Calculated properties

| Crystal | Symmetry | Method | Remark | Result | measured |
|---|---|---|---|---|---|
| CdTe | Pm-3n | HSE06 | - | theoretical minimum vertical gap between the valence and conduction bands 1.53 eV | CdTe (F-43m): band gap = 1.5 eV (bulk) |
| NaCaI3 | Fddd | r2SCAN | - | theoretical minimum vertical gap between the valence and conduction bands 4.52 eV | - |
| TiVO$_{4}$ | No. 39 | HSE06 | - | theoretical minimum vertical gap between the valence and conduction bands 2.82 eV | - |
| Mg$_{2}$HgS$_{3}$ | No. 43 | HSE06 | - | theoretical minimum vertical gap between the valence and conduction bands 2.75 eV | - |
| ordered Ba$_{0.5}$Ca$_{0.5}$SnTeO$_{6}$ | No. 149 | HSE06 | - | theoretical minimum vertical gap between the valence and conduction bands 4.70 eV | - |
| actinium nitride | No. 186 | HSE06 | - | theoretical minimum vertical gap between the valence and conduction bands 1.56 eV | - |
| ZnPtO$_{3}$ | No. 161 | HSE06 | - | theoretical minimum vertical gap between the valence and conduction bands 2.47 eV | - |
| orthorhombic polyethylene (CH$_{2}$) | - | HSE06+D3 | - | theoretical minimum vertical gap between the valence and conduction bands 7.88 eV; calculated density 1.07 g/cc | - |
| ZnSi$_{2}$S | No. 160 | HSE06 | - | theoretical minimum vertical gap between the valence and conduction bands 2.14 eV; calculated density 3.16 g/cc; E$_{compound}$ − E$_{competing}$ phases 122 meV atom⁻¹ | - |
| KPrCd$_{2}$S$_{4}$ | No. 164 | HSE06 | 4f levels left out | theoretical minimum vertical gap between the valence and conduction bands 2.79 eV; theoretical E$_{g}$^SOC 2.75 eV | - |
| ordered SnTe$_{0.2}$S$_{0.8}$ | No. 36 | HSE06 | - | theoretical minimum vertical gap between the valence and conduction bands 1.17 eV | - |
| GeRe2O6 | P-31m | HSE06 | - | theoretical minimum vertical gap between the valence and conduction bands 1.08 eV; theoretical E$_{g}$^SOC 0.69 eV | - |
| LiBeN | No. 160 | HSE06 | - | theoretical minimum vertical gap between the valence and conduction bands 4.08 eV | - |
| ordered Ba$_{0.75}$Sr$_{0.25}$O | No. 139 | HSE06 | - | theoretical minimum vertical gap between the valence and conduction bands 3.51 eV; calculated density 5.80 g/cc; E$_{compound}$ − E$_{competing}$ phases 22 meV atom⁻¹ | - |
| ordered W$_{0.5}$Mo$_{0.5}$SeS | No. 187 | HSE06+D3 | - | theoretical minimum vertical gap between the valence and conduction bands 1.14 eV; theoretical E$_{g}$^SOC 0.89 eV; calculated density 7.83 g/cc; E$_{compound}$ − E$_{competing}$ phases 45 meV atom⁻¹ | W0.5Mo0.5SeS (alloy, P63/mmc): optical gap = 1.74 eV (nanostructure, UV-Vis absorbance) |
| LaGeAsO$_{6}$ | No. 149 | HSE06 | - | theoretical minimum vertical gap between the valence and conduction bands 6.18 eV; theoretical E$_{g}$^SOC 5.94 eV; calculated density 5.77 g/cc; E$_{compound}$ − E$_{competing}$ phases 38 meV atom⁻¹ | - |